- CuNiRu (Fmm2, no. 42): PET-OMat-S (machine-learned potential) enthalpy of formation 0.29 eV atom⁻¹
- BeMgTe4 (P21/c, no. 14): GGA-PBE enthalpy of formation -0.27 eV atom⁻¹
- RhRu (P-6m2, no. 187): GGA-PBE enthalpy of formation 0.03 eV atom⁻¹
- SnWTe4 (P2/m): r2SCAN meta-GGA enthalpy of formation -0.01 eV atom⁻¹
- Cu3SeTe2 (P-6m2, no. 187): GGA-PBEsol enthalpy of formation 0.02 eV atom⁻¹
- C3Ge2SnTi4 (P3m1, no. 156): r2SCAN meta-GGA (remark: doubtful: it includes the strain energy of another functional's geometry) enthalpy of formation 0.03 eV atom⁻¹
- AlCuRu (F-43m, no. 216): GGA-PBEsol enthalpy of formation 0.25 eV atom⁻¹
- AgAlS2 (P3m1): PET-MAD-S 1.6 (machine-learned potential) enthalpy of formation -0.86 eV atom⁻¹
- Ge3O8Zr (C222, no. 21): GGA-PBE enthalpy of formation -1.97 eV atom⁻¹
- CaCu2Ge2 (I4/mmm, no. 139): GGA-PBEsol enthalpy of formation -0.42 eV atom⁻¹
- CaCr2O7Sr2 (Cmcm, no. 63): PBE+U enthalpy of formation -2.69 eV atom⁻¹
- TiP-type zirconium monoarsenide, initial space group P63/mmc: GGA-PBEsol enthalpy of formation -1.23 eV atom⁻¹
- ordered Sn0.125Ge0.125Si0.75 (R3m, no. 160): MACE-MPA-0 (machine-learned potential) enthalpy of formation 0.07 eV atom⁻¹
- wurtzite aluminum arsenide: LDA+SOC (remark: doubtful: it includes the strain energy of another functional's geometry) enthalpy of formation -0.46 eV atom⁻¹; vs observed: AlAs (F-43m): formation enthalpy = -120 kJ/mol (298 K, thermochemical tables)
- ordered Si0.5Ge0.5 (P63/mmc, no. 194): GGA-PBEsol enthalpy of formation 0.28 eV atom⁻¹
- titanium digermanide (I4/mmm, no. 139): GGA-PBE enthalpy of formation -0.26 eV atom⁻¹
- Mn5NiSnGe (Amm2): GGA-PBE enthalpy of formation 0.02 eV atom⁻¹
- CNbSiTa (R3m, no. 160): GGA-PBE (remark: doubtful: it includes the strain energy of another functional's geometry) enthalpy of formation -0.43 eV atom⁻¹
- MgSe4Y2 (P-6m2, no. 187): PET-OMat-S (machine-learned potential) enthalpy of formation -1.48 eV atom⁻¹
- O4SbV (I41md, no. 109): PBE+U enthalpy of formation -2.23 eV atom⁻¹
- IrNi2RuSi8 (P4/mmm, no. 123): PET-OMat-S (machine-learned potential) enthalpy of formation -0.39 eV atom⁻¹
- InS (C2/m): PET-OMAD-S (machine-learned potential) (remark: doubtful: it includes the strain energy of another functional's geometry) enthalpy of formation -0.53 eV atom⁻¹; vs observed: InS (Pnnm): formation enthalpy = -33 kcal/mol, or -0.716 eV/atom (298 K)
- Co7NiSi8 (R3): PET-OMat-S (machine-learned potential) enthalpy of formation -0.60 eV atom⁻¹
- CFeS3 (R-3c, no. 167): revTPSS (remark: doubtful: it includes the strain energy of another functional's geometry) enthalpy of formation 0.07 eV atom⁻¹